SbSCl in C2/m; GW (G0W0 from r2SCAN); calculated energy band gap 2.26 eV
intermetallic Pd₅Sn in No. 12, -3% equibiaxial strain in (010); HSE; calculated energy band gap 0.00 eV
BaCu₂GeSe₄ in No. 23, +1.5% equibiaxial strain in (001); PET-MAD-S 1.6+D3(BJ) (machine-learned potential); atomic volume 25.6 A^3/atom
aluminum germanide Al₃Ge in No. 221; PET-OMAD-S (machine-learned potential); enthalpy of formation 0.07 eV per atom
Ga₂AlBP₄ in No. 156, -1.5% equibiaxial strain in (10-10); GFN1-xTB (tight binding) (remark: without LO-TO splitting); highest optical phonon frequency at Γ 665 cm⁻¹
zirconium titanium lead nitride ZrTiPbN₂ in No. 63, at the lattice parameters of ZrTiPbO₂; SevenNet-l3i5 (machine-learned potential) (remark: doubtful: it relaxed to a cell whose proportions differ from the given one's by over 8%); min. optical phonon freq. at Γ (imag. as negative) -103.7 cm⁻¹
Y₂Ga₂AlBAs₆ in No. 5; GGA-PBEsol; conduction-band effective mass 0.23 m0
intermetallic Sc₂PdGa₃ in No. 156; HISS; atomic volume 18.0 A^3/atom
intermetallic AgSn in No. 11; AM05 (remark: doubtful: it includes the strain energy of another functional's geometry); enthalpy of formation 0.01 eV per atom
Cd4S2SeTe in P3m1; Stillinger-Weber (force field); min. optical phonon freq. at Γ (imag. as negative) 47.29 cm⁻¹
La₂Au₄Zn₂GaSn in No. 21; r²SCAN; average DOS within approximately ±0.2 eV of the Fermi level 0.529 states/eV per atom
chalcopyrite zinc germanium phosphide in No. 122, -1.5% equibiaxial strain in (001); HSE; calculated energy band gap 1.84 eV [expt.: unstrained ZnGeP2 (I-42d): band gap = 2.0 eV (single crystal, absorption edge and electroreflectance)]
lithium aluminum gallium oxide Li₃AlGa₂O₆ in No. 162; MACE-MPA-0 (machine-learned potential) (remark: without LO-TO splitting); highest optical phonon frequency at Γ 630 cm⁻¹
Bi₄P₂Se₃ in No. 164; LDA (remark: doubtful: the gap is so narrow that the bands may be inverted); hole effective mass (harmonic mean over directions) 0.375 m0
HgIn4P4S in R3m; HSE12s; calculated energy band gap 1.19 eV
NbTi5C3N3 in P4mm; HSE; atomic volume 9.8 A^3/atom
Hf4CuGeN2 in P-6m2; GGA-PBEsol; elastic stiffness constant C33 283.6 GPa; elastic stiffness constant C44 86.10 GPa; isotropic Poisson ratio (VRH) 0.295; longitudinal wave speed c_L in a polycrystal 4.829 km/s; polycrystalline shear wave velocity 2.603 km/s; θ_D from elastic constants 352.9 K
LaY2Cu in P4/mmm; SCAN; enthalpy of formation -0.13 eV per atom
zincblende gallium arsenide in No. 216, +2.4% [111] uniaxial strain; LDA; atomic volume 22.8 A^3/atom [expt.: unstrained GaAs (F-43m): volume = 22.59 Å³/atom (diffraction)]
ordered Ba₀.₂Ca₀.₈O in No. 12; LDA; hole effective mass (harmonic mean over directions) 0.974 m0
GaAl₅N₅P in No. 156, +2% equibiaxial strain in (0001); GGA-PBEsol; average DOS within approximately ±0.4 eV of the Fermi level 0.068 states/eV per atom; mean in-plane stress σ_∥ (positive = tensile) 5.596 GPa
ordered Hf₀.₂₅Zr₀.₂₅Ti₀.₅N in No. 47; MS1; average DOS within approximately ±0.2 eV of the Fermi level 0.397 states/eV per atom
Rb2LiBi in Cmcm, +2% biaxial strain in the (001) plane; r²SCAN; atomic volume 42.6 A^3/atom
Heusler Co₂MnGa in No. 225, +4.5% [111] uniaxial strain; r²SCAN; magnetic moment 1.14 Bohr magnetons per atom [expt.: unstrained Co2MnGa (L2_1 full Heusler, Fm-3m): saturation moment per atom = 0.975 μB (single crystal, 50 K, vibrating sample magnetometry)]